Computed values

When omega-phase Ti (at 8 GPa) is calculated with DFT-PBEsol, the softest optical mode frequency at q = 0 (negative if unstable) is 142.5 1/cm, the phonon-induced electrical resistivity parallel to the basal plane at room temperature is 42.71 μΩ-cm, the 300 K lattice-scattering resistivity along c is 41.03 μΩ-cm, the electron-phonon mass enhancement parameter λ is 0.495 and the electron mean free path at room temperature is 3.264 nm. Measurements on Ti (P63/mmc) at ambient pressure find a resistivity of 45.35 μΩ cm (single crystal, in the basal plane, 273 K), a resistivity of 48 μΩ cm (single crystal, along c, 273 K) and an electron–phonon coupling constant of 0.38 (empirical, from tunnelling, Tc and specific heat).
We ran DFT-PBEsol on OsO$_2$ (P4$_2$/mnm, No. 136) (at 5 GPa) and found that its D(E) averaged from about 0.2 eV below to about 0.2 eV above E$_F$ is 0.456 states/eV per atom, its direction-averaged Drude plasma frequency is 3.519 eV, its ħω_p,ab is 3.565 eV, its c-axis Drude plasma frequency is 3.424 eV, its direction-averaged ρλ is 15.09 10⁻¹⁶ Ω m² and its (ρλ)_ab is 14.71 10⁻¹⁶ Ω m².
When CaO is calculated with DFT-PBE (remark: without LO-TO splitting), the highest phonon wavenumber at q = 0 (without LO–TO splitting) is 257 1/cm. Experiment gives it a highest zone-centre phonon of 295 cm⁻¹ (infrared dielectric response).
We ran DFT-PBEsol on Rb2NaRhF6 (Fm-3m, cubic) (remark: without LO-TO splitting) and found that its highest phonon wavenumber at q = 0 (without LO–TO splitting) is 542 1/cm.
When cristobalite-like GeSe$_2$ (I$\bar{4}$2d, No. 122) is calculated with DFT (r2SCAN), the m$_h$* (harmonic average over directions) is 0.488 m₀.
We ran PET-OMAD-S (machine-learned potential) on L12 LuPt$_3$ (remark: without LO-TO splitting) and found that its highest phonon wavenumber at q = 0 (without LO–TO splitting) is 146 1/cm.
We ran PET-OMAD-S (machine-learned potential) on wurtzite InP (P6$_3$mc, No. 186) and found that its polycrystalline shear modulus in the Voigt-Reuss-Hill approximation is 30.12 GPa, its polycrystalline Young's modulus (Hill) is 78.01 GPa, its elastic modulus C$_{11}$ is 106.1 GPa, its elastic modulus C$_{12}$ is 47.44 GPa, its elastic modulus C$_{13}$ is 36.36 GPa and its elastic modulus C$_{33}$ is 118.1 GPa. Measurements on InP (F-43m) find a shear modulus of 33 GPa and a Young's modulus of 86 GPa.
When B1 HfC (+1% biaxial strain in the (110) plane) is calculated with DFT-PBEsol, the mass density is 12.75 g/cm³, the mean nearest-neighbour distance is 2.310 angstrom, the minimum first-shell coordination distance d$_{min}$ of C is 2.310 angstrom, the distance from C to its farthest first-shell neighbor is 2.327 angstrom and the ε$_⊥$ (normal to the (110) plane) is -0.485 %. As measured, unstrained HfC (Fm-3m) has a density of 12.6 g/cm³ (theoretical density).
When rock-salt SnSb (Fm-3m) is calculated with DFT-PBE, the D(E) averaged from about 0.2 eV below to about 0.2 eV above E$_F$ is 0.472 states/eV per atom, the mean Fermi velocity ⟨v$_F$⟩ is 13.07 10⁵ m/s, the polycrystalline shear modulus in the Voigt-Reuss-Hill approximation is 25.61 GPa, the polycrystalline Young's modulus (Hill) is 66.00 GPa, the elastic modulus C$_{11}$ is 122.2 GPa and the elastic modulus C$_{12}$ is 16.94 GPa.
When hcp Sc (P6$_3$/mmc, No. 194) (at 1.5 GPa) is calculated with PW91, the volume per atom is 24 Å^3/atom. Measurements on Sc (P63/mmc) at ambient pressure find a volume of 24.81 Å³/atom (diffraction).
We ran HSE06@PBE on AlB2P2As (I-4m2) (+0.5% uniaxial strain along [001]) and found that its calculated direct band gap is 1.445 eV.
When KZnAs (P6$_3$/mmc, No. 194) is calculated with DFT-PBEsol, the bulk modulus B$_0$ is 35 GPa.
When cubic BN is calculated with GW (G0W0@PBE), the calculated VBM–CBM gap is 6.1 eV. In experiments on it, the band gap is 6.0 eV (cubic).
We ran DFT-PBEsol on MoTaW$_2$ (P4mm, No. 99) and found that its bulk modulus B$_0$ is 284 GPa.
We ran PET-OMAD-S (machine-learned potential) on NaCl-type YS (at 1 GPa) (remark: without LO-TO splitting) and found that its highest phonon wavenumber at q = 0 (without LO–TO splitting) is 300 1/cm.
We ran DFT-PBEsol on Li$_4$ZnCd$_3$As$_4$ (P$\bar{4}$3m, No. 215) and found that its mass density is 5.211 g/cm³, its mean nearest-neighbour distance is 2.630 angstrom, its unit-cell parameter a is 6.150 angstrom, its mean interatomic distance between zinc and its 4 nearest neighbouring atoms is 2.562 angstrom and its mean interatomic distance between cadmium and its 4 nearest neighbouring atoms is 2.699 angstrom.
We ran PET-MAD-S 1.6 (machine-learned potential) on La$_3$ScN (Pm$\bar{3}$m, No. 221) (remark: without LO-TO splitting) and found that its highest phonon wavenumber at q = 0 (without LO–TO splitting) is 208 1/cm.
When alpha-CsCl (Pm$\bar{3}$m, No. 221) is calculated with DFT-PBEsol, the volume per atom is 34 Å^3/atom. In the lab, it shows a volume of 34.84 Å³/atom (diffraction).
We ran DFT-PBEsol on AlGa$_2$P$_2$As (I$\bar{4}$m2, No. 119) and found that its polarization-averaged long-wavelength refractive index is 3.255.
We ran WC on CaBe$_2$Sb$_2$ (P$\bar{3}$m1, No. 164) (remark: doubtful: the gap is so narrow that the bands may be inverted) and found that its electron effective mass is 0.33 m₀.
When Ba$_2$CuO$_2$Cl (R$\bar{3}$m, No. 166) (+0.5% uniaxial strain along [0001]) is calculated with PET-MAD-S 1.6 (machine-learned potential) (remark: without LO-TO splitting), the highest phonon wavenumber at q = 0 (without LO–TO splitting) is 650 1/cm.
We ran Stillinger-Weber (force field) on Hg$_2$ZnTe$_3$ (I$\bar{4}$m2, No. 119) and found that its softest optical mode frequency at q = 0 (negative if unstable) is 44.28 1/cm.
We ran DFT (LDA) on rutile IrO$_2$ and found that its volume per atom is 10 Å^3/atom. As measured, it has a volume of 10.68 Å³/atom (diffraction).
We ran DFT (r2SCAN) on WTa$_2$ (P$\bar{3}$m1, No. 164) and found that its (ρλ)_ab is 6.206 10⁻¹⁶ Ω m² and its out-of-plane (c-axis) ρλ product is 7.117 10⁻¹⁶ Ω m².